Simulation summary

Compound	Symmetry	System	Method	Remark	Result	observed
lutetium scandium germanide (Lu3ScGe4)	Cm	+2% biaxial strain in the (010) plane	MACE-MPA-0 (machine-learned potential)	-	strain energy Es 7.956 meV/atom; average in-plane stress (tensile positive) 2.904 GPa	-
Ir-Pb compound IrPb2	Fm-3m	-	PBEsol	-	K0 102 GPa	-
Ta4SnC2As	P-6m2	-	HSE06	-	near-Fermi-level density of states (DOS, window half-width ≈ 0.2 eV) 0.311 states/eV per atom	-
Ti-Mo-Ni compound Ti2MoNi	P4/mmm	-	HSE06	-	calculated VBM–CBM gap 0.00 eV	-
zinc blende ZnO	-	+2.25% shear strain between [110] and [001]	PBEsol+U	-	strain energy Es 1.196 meV/atom; σ_shear 1.455 GPa	-
NaGaO2	R-3m	on the lattice of AgGaO2	PBEsol	-	electron effective mass m* 0.26 mₑ	-
La-Co-Pb compound La2Co2Pb	R-3m	on the lattice of La2Co2Ge	r2SCAN	-	near-Fermi-level density of states (DOS, window half-width ≈ 0.2 eV) 0.868 states/eV per atom	-
Pb5GeO8	P-1	+2% biaxial strain in the (001) plane	r2SCAN+rVV10	doubtful	hole effective mass mh* harmonically averaged over directions 1.896 mₑ	-
delta-AuSn	P63/mmc	+1.5% uniaxial strain along [0001], other dimensions held	LAK	doubtful	strain energy Es 1.650 meV/atom	-
MnFeCo3Ni2Pd	C2/c	-	PBEsol	-	magnetic moment per atom 1.48 μB per atom	-
HfSn4S4Se6	P3m1	-1% biaxial strain in the (0001) plane	SevenNet-0+D3(BJ) (machine-learned potential)	-	strain energy Es 1.778 meV/atom; average in-plane stress (tensile positive) -1.218 GPa	-
strontium calcium yttrium oxide (SrCaY4O8)	F-43m	-1.6% biaxial strain in the (001) plane	PBEsol	-	strain energy Es 3.608 meV/atom; average in-plane stress (tensile positive) -2.204 GPa	-
CaZrSiGeO7	P1	-	HSE06	-	calculated lowest direct bandgap 6.513 eV	-
OsO2F4	P61	+1% biaxial strain in the (0001) plane	LDA	-	electron effective mass m* 2.61 mₑ	-
Fe2CdSi	P4/mmm	-	r2SCAN	doubtful: it relaxed to a cell whose proportions differ from the given one's by over 8%	formation enthalpy 0.14 eV atom⁻¹	-
Pt-Co-Al compound PtCo3Al4	P4/mmm	+1.5% uniaxial strain along [110], other dimensions held	PBEsol	-	reflectance R at λ = 589 nm 47.57 %; index of refraction at 589 nm 2.622; extinction coefficient at 589 nm 2.624; index of refraction at 193 nm 2.069; extinction coefficient at 193 nm 2.370	-
U-Rh-Sn compound U2Rh2Sn	P4/mbm	+4.5% biaxial strain in the (001) plane	PBEsol	-	lattice parameter a 7.870 Å; cell length c 3.288 Å; calculated density 13.05 g/cm³; avg. NN distance rNN 2.828 Å; shortest U–X distance (X in the first shell) 2.767 Å; distance from U to its farthest first-shell neighbor 2.890 Å	unstrained U2Rh2Sn (P4/mbm): a = 7.529 Å
S8O	Pca21	-	r2SCAN+D3(BJ)	-	distance from S to its farthest first-shell neighbor 2.227 Å	-
C38H22	P21/c	at 0.5 GPa	PBEsol+D3	doubtful	electron effective mass m* 3.22 mₑ	-
Hf-Nb-Ag compound HfNbAg	I4mm	-	PBEsol+SOC	-	near-Fermi-level density of states (DOS, window half-width ≈ 0.2 eV) 0.699 states/eV per atom	-
Zn3STe2	P3m1	+1% uniaxial strain along [1-100]	Stillinger-Weber (force field)	-	strain energy Es 0.785 meV/atom; σ_uniaxial (tensile > 0) 0.978 GPa	-
palladium nickel germanide (PdNiGe2)	P21/m	-2.4% uniaxial strain along [001]	rev-vdW-DF2	-	cell volume per atom 15.2 A^3/atom	-
pre-perovskite PbTiO3	-	at 10 GPa	HSE06	-	calculated VBM–CBM gap 3.04 eV	-
Cd3HgZnS5	R3m	-	LDA	doubtful: it includes the strain energy of another functional's geometry	formation enthalpy -0.69 eV atom⁻¹	-